How well do first-principles methods describe rock-salt MgSe?

Bulk modulus
- calculated, PBE+SOC: 61.09 GPa
- calculated, vdW-DF-cx: 61.34 GPa
- calculated, DFT (LDA): 69.43 GPa
- calculated, DFT-PBEsol: 65.46 GPa
- calculated, DFT-HSE06: 66.3 GPa
- calculated, PET-OMat-S+D3(BJ) (machine-learned potential): 65.52 GPa
- calculated, the RPA on the bulk modulus (on r²SCAN's orbitals): 70 GPa
- calculated, AFQMC: 70.12 GPa
- calculated, r²SCAN+rVV10: 68 GPa
- calculated, DFT-r2SCAN: 66.2 GPa
- calculated, PET-OMat-S (machine-learned potential): 62.91 GPa
- calculated, PET-MAD-S 1.6 (machine-learned potential): 65.94 GPa
- calculated, DFT-PBE: 60.91 GPa
- calculated, MACE-MPA-0 (machine-learned potential): 62.24 GPa
- expt.: 62.8 GPa (powder, energy-dispersive X-ray diffraction under pressure)

Electronic dielectric constant
- calculated, DFT-r2SCAN: 5.76
- calculated, PBEsol+D4: 6.668
- calculated, PBEsol+D3(BJ): 6.746
- calculated, DFT (LDA): 6.739
- calculated, HSE06, on the structure from r²SCAN+rVV10: 5.88
- calculated, r²SCAN+D3(BJ)-ATM: 5.756
- calculated, DFT-PBEsol: 6.635
- calculated, DFT-HSE06: 5.89
- calculated, r²SCAN with independent particles and G0W0's gap: 5.42
- calculated, DFT-PBE: 6.574
- calculated, r²SCAN, on the structure from r²SCANh: 5.76
- calculated, r²SCAN+D3(BJ): 5.758
- calculated, r²SCAN with independent particles and HSE06's gap: 5.9
- calculated, r²SCAN shifted to the HSE06 gap: 5.9
- expt.: 5.95 (rock-salt)
- expt.: 5.9 (rock salt)